DFT results

| Compound | Symmetry | System | Method | Remark | Result | lab value |
|---|---|---|---|---|---|---|
| monoclinic ZnCr2O2Se2 | Cm, No. 8 | spins alternating (010) planes | DFT (PBEsol) | - | maximum local spin moment 2.270 μB; energy referenced to the state obtained from a ferromagnetic (FM) initial guess 1.79 meV per Cr atom | - |
| rhombohedral ordered Mg0.75Zn0.25O | R-3m, No. 166 | - | PBE0 | - | calculated minimum vertical band gap 5.649 eV | - |
| LuScSi2O7 | C2 | -0.8% biaxial strain in the (010) plane | MACE-MPA-0 (machine-learned potential) | - | mean atomic volume 12 A^3/atom | - |
| cubic AuCd | Pm-3m, No. 221 | on the lattice of AuZn | DFT (PBE) | - | electronic DOS in a window of about ±0.2 eV centered on the Fermi energy 0.227 states/eV per atom; ⟨vF⟩ 15.40 10⁵ m/s | - |
| monoclinic YAl2Cu3O6 | C2/m, No. 12 | - | MACE-MPA-0+D3(BJ) (machine-learned potential) | - | compression modulus 150 GPa | - |
| Cs2Sr2Cl3I3 | P-4m2 | - | DFT (PBE) | - | electron effective mass 0.38 mₑ | - |
| orthorhombic ordered Ge0.25Si0.75 | Pmma, No. 51 | - | HSEsol | - | calculated minimum vertical band gap 1.122 eV | - |
| monoclinic AlCl3 | C2/m, No. 12 | at 2 GPa | PBE+D3(BJ) | - | mean atomic volume 21 A^3/atom | AlCl3 (C2/m) at ambient pressure: volume 22.09 Å³/atom (diffraction) |
| monoclinic ordered Na0.5Li0.5NiO2 | C2/m, No. 12 | - | PET-OMat-S (machine-learned potential) | - | compression modulus 105 GPa | - |
| trigonal Ag2InSn | P3m1, No. 156 | +1% biaxial strain in the (0001) plane | r2SCAN meta-GGA | doubtful | electronic DOS in a window of about ±0.2 eV centered on the Fermi energy 0.320 states/eV per atom | - |
| orthorhombic Co2PtPd | Cmmm, No. 65 | spins alternating (001) planes | DFT (PBE) | - | electronic DOS in a window of about ±0.4 eV centered on the Fermi energy 1.658 states/eV per atom; maximum local spin moment 1.817 μB | - |
| monoclinic NbW3CN3 | Cm, No. 8 | -3% biaxial strain in the (001) plane | MACE-MPA-0 (machine-learned potential) | - | mean atomic volume 10 A^3/atom | - |
| SrPbZrTiO6 | Pmm2 | - | DFT (PBE) | doubtful | electron effective mass 0.75 mₑ | - |
| PVSe4 | P-6m2 | - | PW91 | doubtful: it includes the strain energy of another functional's geometry | heat of formation -0.2 eV/atom | - |
| monoclinic TaW2SiGe5 | Cm, No. 8 | - | DFT (PBE) | - | electronic DOS in a window of about ±0.2 eV centered on the Fermi energy 0.314 states/eV per atom | - |
| monoclinic Si8C5Ge3 | Pm, No. 6 | - | SevenNet-l3i5 (machine-learned potential) | - | lowest zone-centre optic mode frequency (negative when imaginary) 78.28 cm-1 | - |
| Sc2FeAlO6 | R3 | - | DFT (PBEsol) | - | electron effective mass 4.28 mₑ | - |
| AuAg2Bi2 | Cmce | +1.2% biaxial strain in the (100) plane | PET-OMAD-S (machine-learned potential) | - | mean atomic volume 23 A^3/atom | - |
| orthorhombic ordered Ga0.75Al0.25P | Pmm2, No. 25 | - | PBE0@PBE | - | calculated energy band gap 2.9 eV | - |
| SSi3O8 | C2 | - | DFT (PBE) | - | mean atomic volume 14 A^3/atom | - |
| Li8HfO6 | R-3 | +1.6% biaxial strain in the (0001) plane | DFT (PBEsol) | - | mean atomic volume 9 A^3/atom | - |
| W3MoSe8 | P63/mmc | - | LAK | doubtful: it includes the strain energy of another functional's geometry | heat of formation -0.5 eV/atom | - |
| CdSnSe2 | P4mm | - | HSE06 hybrid DFT | - | calculated energy band gap 0.0 eV | - |
| BiNbTe4 | Imma | +1% biaxial strain in the (010) plane | r2SCAN meta-GGA | - | energy difference ΔE with respect to the unstrained lattice 0.890 meV per atom; mean biaxial stress (tension positive) 0.438 GPa | - |
| trigonal ordered Cd0.5Zn0.5Se | P3m1, No. 156 | -1% uniaxial strain along [1-100] | HSE06@PBE | - | calculated minimum vertical band gap 1.605 eV | unstrained Cd0.5Zn0.5Se (alloy, F-43m): band gap 2.1 eV (experimental value quoted from Adachi's 2009 compilation) |
| cubic PbTiO3 | Pm-3m | started as Pmmm | BLYP | - | calculated minimum vertical band gap 1.764 eV | - |
| orthorhombic ZrPbSi2O8 | Pmmm, No. 47 | - | DFT (PBEsol) | - | mean atomic volume 11 A^3/atom | - |
| GeSSe | - | sheet | DFT (PBE) | doubtful | electron affinity (EA) 5.9 eV | - |
| cubic VRuSi | F-43m, No. 216 | on the lattice of VNiSi | DFT (PBE) | - | ⟨dNN⟩ 2.377 Å; average distance from the Ru site to its 8 nearest neighbors 2.377 Å | - |
| hexagonal LuGaO3 | P63/mmc, No. 194 | - | DFT-LDA | - | mean atomic volume 12 A^3/atom | - |
| monoclinic VCrSe2 | C2/m, No. 12 | +2% biaxial strain in the (001) plane | DFT (PBE) | - | a 6.362 Å; b 3.943 Å; c 5.882 Å; density 5.875 g/cc; ⟨dNN⟩ 2.584 Å; d_min(Se–first shell) 2.569 Å | - |
| orthorhombic ordered Mg0.5Zn0.5Te0.25Se0.75 | Fmm2, No. 42 | - | DFT (PBE) | - | compression modulus 47 GPa | - |